First-principles data

GGA-PBE run on fluorite-type CoSi2 (Fm-3m) finished: bulk modulus = 173 GPa; vs lab value: CoSi2 (Fm-3m): bulk modulus 158 GPa (298 K, 660 Å film on Si(100), from fitted C11 and C12, Brillouin scattering)
GGA-PBEsol run on orthorhombic PtRuS4 (Cmmm) finished: volume per atom = 17.5 Å3/atom
HSE06@PBE run on orthorhombic In5N8Y3 (Cmm2) finished: computed bandgap = 2.06 eV
SevenNet-0 (machine-learned potential) run on rhombohedral Al4Ni2PtRu (R-3m) (remark: without LO-TO splitting) finished: highest-frequency Γ mode without LO–TO splitting = 296 cm⁻¹
revTPSS run on orthorhombic Bi2La (Cmce) finished: computed bandgap = 0.00 eV
DFT-LDA run on monoclinic Cu4Ni (C2/m), +1% (100) biaxial strain, out-of-plane dimension fixed finished: DOS within ~0.2 eV of E_F = 0.437 states/eV per atom, strain energy = 2.727 meV/atom, half-trace of the in-plane stress tensor (compression negative) = 4.274 GPa
GW (G0W0@PBE) run on trigonal In2O3 (P-3m1) finished: computed bandgap = 1.29 eV; vs lab value: In2O3 (Ia-3): optical gap 3.7 eV (roughly, the onset of strong absorption, above a weak onset, at an unstated temperature)
GGA-PBE run on Al2Se2Te, two-dimensional (2D) nanosheet (remark: doubtful) finished: E_vac − E_F = 4.87 eV
GGA-PBEsol run on rhombohedral Li2NbO6Ta (R3), under uniaxial strain of +0.8% in the [1-100] direction finished: length of lattice vector a = 5.167 Å, c-axis lattice parameter = 13.77 Å, volumetric mass density = 6.033 g/cm^3, avg. NN distance r_NN = 1.932 Å, shortest Li–neighbor distance in the first coordination shell = 2.036 Å, distance from Li to its farthest first-shell neighbor = 2.292 Å
PET-MAD-S 1.6 (machine-learned potential) run on monoclinic AsGa2P (C2) finished: formation energy from the elements = -0.47 eV/atom
r²SCAN run on Na2SrSiS4 (P-42c) finished: volumetric mass density = 2.324 g/cm^3, avg. NN distance r_NN = 2.444 Å, length of lattice vector a = 7.222 Å, c-axis lattice parameter = 7.942 Å; vs lab value: Na2SrSiS4 (trigonal, R3c): density 2.638 g/cm³ (calculated from lattice parameters)
GGA-PBE run on trigonal Ge2Pd6Si (P3) finished: length of lattice vector a = 6.683 Å, c-axis lattice parameter = 3.535 Å, volumetric mass density = 9.858 g/cm^3, avg. NN distance r_NN = 2.503 Å, shortest Pd–neighbor distance in the first coordination shell = 2.446 Å, distance from Pd to its farthest first-shell neighbor = 3.244 Å
GGA-PBEsol run on orthorhombic S3SeSn2 (Ima2), under biaxial strain of +2% in the (001) plane finished: strain energy = 4.814 meV/atom, half-trace of the in-plane stress tensor (compression negative) = 1.630 GPa
GGA-PBEsol run on monoclinic C4N4Nb7Ta (C2), under biaxial strain of +0.8% in the (001) plane finished: volume per atom = 11.1 Å3/atom
GGA-PBEsol run on cubic AlCs3F6, +1% [110] uniaxial strain, lateral dimensions fixed finished: static k value = 13.2
GGA-PBE run on hexagonal FeLiO2 (P6_3mc), under biaxial strain of +1.5% in the (0001) plane (remark: not the ground state) finished: strain component in the direction normal to (0001) = -0.387 %